Calculated properties

According to DFT (PBE), cubic PbRuO3 in No. 221 (pressurized to 10 GPa) has a Fermi-level density of states of 0.564 states/eV per atom, a spin polarisation of the electronic states near the Fermi level of -7.12 % and a largest local magnetic moment (spin contribution) of 0.928 Bohr magnetons. At the LDA (VWN) level, tetragonal SnCuO2 in No. 99 shows a Fermi-level density of states of 0.486 states/eV per atom and a Fermi velocity averaged over the Fermi surface of 3.082 10⁵ m/s. According to DFT (r2SCAN), monoclinic PdPtGeSi in No. 6 has a Fermi-level density of states of 0.249 states/eV per atom. At the DFT (PBE) level, orthorhombic Rb2NbPAs in No. 71 shows a Fermi-level density of states of 1.809 states/eV per atom. At the DFT (PBE) level, orthorhombic BaSrTa2O6 in No. 38 (pressurized to 4 GPa) (remark: doubtful) shows a Fermi-level density of states of 0.246 states/eV per atom. According to DFT (PBE), TbAs in Fm-3m has a Fermi-level density of states of 0.300 states/eV per atom, a Fermi velocity averaged over the Fermi surface of 2.047 10⁵ m/s, a spin polarisation of the electronic states near the Fermi level of -60.88 % and a largest local magnetic moment (spin contribution) of 5.881 Bohr magnetons. Experiment gives TbAs (Fm-3m) an ordered moment of 7.7 μB (for Tb, at a low temperature, by neutron diffraction). According to DFT (PBEsol), monoclinic ZrTiH4 in No. 12 has a Fermi-level density of states of 0.259 states/eV per atom. At the DFT-LDA level, orthorhombic CuAsH4 in No. 65 (lattice parameters set to CuSbH4 values) shows a Fermi-level density of states of 0.135 states/eV per atom. At the DFT-LDA level, trigonal MoNbN2 in No. 156 shows a Fermi-level density of states of 0.611 states/eV per atom and a Fermi velocity averaged over the Fermi surface of 3.276 10⁵ m/s. According to WC, hexagonal manganese(II) sulfide in No. 194 (pressurized to 9 GPa) has a Fermi-level density of states of 0.257 states/eV per atom and a largest local magnetic moment (spin contribution) of 2.782 Bohr magnetons. In the lab, MnS (α, Fm-3m) at ambient pressure shows an ordered moment of 5 μB (for Mn, 4.2 K). According to DFT (PBEsol), trigonal AuCu2 in No. 164 has a Fermi-level density of states of 0.297 states/eV per atom and a Fermi velocity averaged over the Fermi surface of 10.37 10⁵ m/s. At the DFT (PBE) level, hexagonal LaGa2 in No. 191 shows a Fermi-level density of states of 0.527 states/eV per atom and a Fermi velocity averaged over the Fermi surface of 4.845 10⁵ m/s. According to DFT (PBEsol), cubic Fe3NiN in No. 221 (remark: doubtful) has a Fermi-level density of states of 1.067 states/eV per atom. At the DFT (PBEsol) level, trigonal InGaNAs in No. 156 (uniaxial strain ε = +2.4% along [1-100]) shows a Fermi-level density of states of 0.363 states/eV per atom, an E_strained − E_unstrained of 1.818 meV atom⁻¹ and a σ (uniaxial, tension positive) of 1.008 GPa. According to DFT (r2SCAN), orthorhombic Cr2MoCN2 in No. 38 (pressurized to 6 GPa) has a Fermi-level density of states of 0.550 states/eV per atom. At the PBE+D3 level, rhombohedral Ag5As in No. 155 (+0.8% (0001) biaxial strain) shows a Fermi-level density of states of 0.212 states/eV per atom. According to DFT (PBE), CaHoPd2 in Fm-3m (+3% biaxial strain in the (001) plane) (remark: not the ground state; doubtful) has a Fermi-level density of states of 7.948 states/eV per atom. According to DFT (PBEsol), layered LiTiO2 ([1-100] axis strained by +1.6%, remaining dimensions unchanged) has a Fermi-level density of states of 0.402 states/eV per atom, a Fermi velocity averaged over the Fermi surface of 4.262 10⁵ m/s, an E_strained − E_unstrained of 2.097 meV atom⁻¹ and a σ (uniaxial, tension positive) of 5.061 GPa. At the PBE+D3(BJ) level, rhombohedral Ge2Sn3Si3 in No. 160 (pressurized to 1.5 GPa) shows a Fermi-level density of states of 0.028 states/eV per atom. At the DFT (PBE) level, rhombohedral InBP2 in No. 160 (pressurized to 4.5 GPa) shows a Fermi-level density of states of 0.173 states/eV per atom and a Fermi velocity averaged over the Fermi surface of 4.657 10⁵ m/s. According to DFT-LDA, Zr2CN in P4/mmm has a Fermi-level density of states of 0.242 states/eV per atom and a Fermi velocity averaged over the Fermi surface of 8.062 10⁵ m/s. According to rSCAN, monoclinic Tl5Ga3 in No. 12 has a Fermi-level density of states of 0.477 states/eV per atom. At the MS2 level, platinum shows a Fermi-level density of states of 1.915 states/eV per atom and a Fermi velocity averaged over the Fermi surface of 4.184 10⁵ m/s. At the DFT-LDA level, RuNiGe2 in P21 (at 12 GPa) shows a Fermi-level density of states of 0.149 states/eV per atom. At the WC level, orthorhombic RuWO5 in No. 38 shows a Fermi-level density of states of 0.241 states/eV per atom. According to DFT (PBE), trigonal InBNSb in No. 156 (+1.5% (11-20) biaxial strain) has a Fermi-level density of states of 0.184 states/eV per atom, an E_strained − E_unstrained of 4.675 meV atom⁻¹ and a mean biaxial stress (tension positive) of 2.614 GPa. According to DFT-LDA, trigonal PbSiGe2 in No. 156 (lattice parameters set to SnSiGe2 values) has a Fermi-level density of states of 0.228 states/eV per atom and a Fermi velocity averaged over the Fermi surface of 4.054 10⁵ m/s. According to DFT-LDA, Mn2AsBr in P3m1 has a Fermi-level density of states of 0.524 states/eV per atom, a Fermi velocity averaged over the Fermi surface of 1.639 10⁵ m/s and a largest local magnetic moment (spin contribution) of 3.714 Bohr magnetons. According to DFT (PBEsol), cubic AlW3 in No. 225 has a Fermi-level density of states of 0.844 states/eV per atom and a Fermi velocity averaged over the Fermi surface of 4.651 10⁵ m/s. According to PW91, hcp aluminum in No. 194 has a Fermi-level density of states of 0.425 states/eV per atom. At the DFT (PBE) level, cubic germanium antimonide in No. 225 (under biaxial strain of +3% in the (001) plane, other dimensions fixed) (remark: doubtful) shows a Fermi-level density of states of 0.568 states/eV per atom. According to DFT-LDA, trigonal ScBSb2 in No. 156 has a Fermi-level density of states of 0.811 states/eV per atom and a Fermi velocity averaged over the Fermi surface of 2.398 10⁵ m/s.